First-principles data

C12H12FeO6 (P21/c) was studied in r2SCAN+rVV10, where its slope of Eg versus pressure equals -13.2 meV/GPa, its computed volume deformation potential of the band gap aV equals 0.25 eV, its computed change in the smallest direct energy gap per unit volumetric strain equals 0.37 eV, its d(log moment)/d(log volume) equals -0.07 and its bulk modulus −V(∂P/∂V) equals 18.9 GPa. C12H13BN8 (P2_1) was studied in r2SCAN+rVV10, where its slope of Eg versus pressure equals -9.0 meV/GPa, its computed volume deformation potential of the band gap aV equals 0.13 eV, its computed change in the smallest direct energy gap per unit volumetric strain equals -0.29 eV and its bulk modulus −V(∂P/∂V) equals 14.0 GPa. Within r2SCAN+rVV10, F6Zn (P-1) is found to have a slope of Eg versus pressure of -39.9 meV/GPa, a computed volume deformation potential of the band gap aV of 0.78 eV, a computed change in the smallest direct energy gap per unit volumetric strain of 0.72 eV and a bulk modulus −V(∂P/∂V) of 19.7 GPa. Within r2SCAN meta-GGA, gamma-magnesium dihydride is found to have a slope of Eg versus pressure of 22.4 meV/GPa, a computed volume deformation potential of the band gap aV of -1.14 eV, a computed change in the smallest direct energy gap per unit volumetric strain of -0.16 eV and a bulk modulus −V(∂P/∂V) of 51.0 GPa. Measurements on it find a bulk modulus of 44 GPa (295 K).